{"formula": "TiMo", "sg": "C2/m", "xc": "HSEsol", "calculated bandgap [eV]": 0.00}
{"formula": "TiNb2Si2", "sg": "P4/mbm", "case": "-2.25% biaxial strain in the (001) plane", "xc": "optB86b-vdW", "calculated bandgap [eV]": 0.00}
{"formula": "C6H18N8O6S2", "sg": "P-1", "case": "-2.4% biaxial strain in the (001) plane", "xc": "HSE06+D3", "calculated bandgap [eV]": 4.28}
{"formula": "Hg2SnSiP4", "sg": "I-4", "xc": "HSE", "calculated bandgap [eV]": 1.24}
{"formula": "Ti4GaC2S", "sg": "P-6m2", "xc": "DFT-LDA", "calculated bandgap [eV]": 0.00}
{"formula": "CdZn5S6", "sg": "R3", "case": "under uniaxial strain of +4.5% in the [11-20] direction, other dimensions fixed", "xc": "SOGGA", "calculated bandgap [eV]": 1.54}
{"formula": "La6IrO12", "sg": "R-3", "xc": "HSE", "calculated bandgap [eV]": 0.53}
{"formula": "In3GaN3Sb", "sg": "P3m1", "case": "+1.5% uniaxial strain along [0001]", "xc": "N12", "calculated bandgap [eV]": 0.00}
{"formula": "Sn3O4", "sg": "P2_1/c", "measured": "Sn3O4 (P21/c): band gap = 2.46 eV (powder, nanostructure, UV-vis diffuse reflectance)", "xc": "HSE", "calculated bandgap [eV]": 2.79}
{"formula": "FeMnO3", "sg": "P2_1/m", "case": "at a pressure of 8 GPa", "xc": "GGA-PBEsol", "calculated bandgap [eV]": 0.00}
{"formula": "Na2SrSe2", "sg": "P-3m1", "case": "+2% biaxial strain in the (11-20) plane", "xc": "HSE", "calculated bandgap [eV]": 3.17}
{"formula": "MoAlGe", "sg": "I4mm", "xc": "r²SCAN", "calculated bandgap [eV]": 0.00}